crystal, space group, system, functional, remark, result, measured
CuMnO2, No. 2, -, PBEsol+U, -, max. atomic spin moment m_s 3.805 μ_B, "ordered moment 3.05 μB (triclinic, magnetically ordered, powder, for Mn, earlier neutron diffraction)"
Zn2CrS4, No. 1, -, PET-OMat-S (machine-learned potential), not the ground state; doubtful: it includes the strain energy of another functional's geometry, formation energy per atom -0.47 eV per atom, -
MoFe2AuN, No. 123, -, DFT-PBEsol, doubtful, magnetocrystalline anisotropy energy (positive for an easy axis) 0.069 meV atom⁻¹; magnetocrystalline anisotropy constant K (K > 0 for an easy axis) 0.913 MJ/m³, -
trigonal FeGa2S4, -, spins alternating (10-10) planes, SOGGA11, doubtful: it includes the strain energy of another functional's geometry, ΔE relative to the FM-initialized calculation 13.68 meV per Fe atom, -
K2H2Te, No. 15, -, AM05, -, average volume per atom 27.9 A^3/atom, -
Cd2Pb4I11Br, No. 6, on the lattice of Sr2Pb4I11Br, DFT-HSE06, -, computed E_gap 2.62 eV, -
CuGa2Te4, No. 40, -, DFT-HSE06, doubtful: it includes the strain energy of another functional's geometry, energy relative to the I-42m ordering 4.605 meV atom⁻¹, -
VIn3O6, No. 146, spins alternating (10-11) planes, mBEEF, "doubtful: the average over energy may be far from the value at the Fermi level itself, and can even change the other way", D(E) averaged from about 0.4 eV below to about 0.4 eV above E_F 0.320 states/eV per atom, -
Lu2ScInN, No. 123, -, AM05, -, average volume per atom 19.0 A^3/atom, -
BaMnOsO6, No. 162, -, DFT-PBEsol, -, density 6.249 g/cm³; mean nearest-neighbour (NN) spacing 1.977 Å; lattice parameter a 5.147 Å; length of lattice vector c 11.08 Å, -
FeCo2Pt5Ni2, P2/m, -, DFT-r2SCAN, -, D(E) averaged from about 0.2 eV below to about 0.2 eV above E_F 0.769 states/eV per atom; spin polarisation near the Fermi level -59.16 %; shear modulus (VRH average) 99.06 GPa; polycrystalline Young's modulus (Hill) 259.9 GPa; max. atomic spin moment m_s 3.368 μ_B; isotropic Poisson ratio (VRH) 0.312, -
Sc3TaSn2, No. 164, -, WC, doubtful: it includes the strain energy of another functional's geometry, formation energy per atom -0.46 eV per atom, -
1T-PtS2, No. 164, +6.75% shear strain between [11-20] and [0001], TASK, doubtful, orientationally averaged effective hole mass (harmonic average) 0.513 m_e, -
CsK2I3, No. 164, -, DFT-r2SCAN, -, bulk modulus 11 GPa, -
Ba2HfO4, No. 139, "+1% biaxial strain in the (110) plane, other dimensions held", DFT-PBEsol, without LO-TO splitting, highest-frequency Γ mode without LO–TO splitting 530 cm⁻¹, -
Hf2TiIrO8, No. 12, -3% biaxial strain in the (001) plane, DFT-PBEsol, -, net magnetization 0.08 Bohr magnetons per atom, -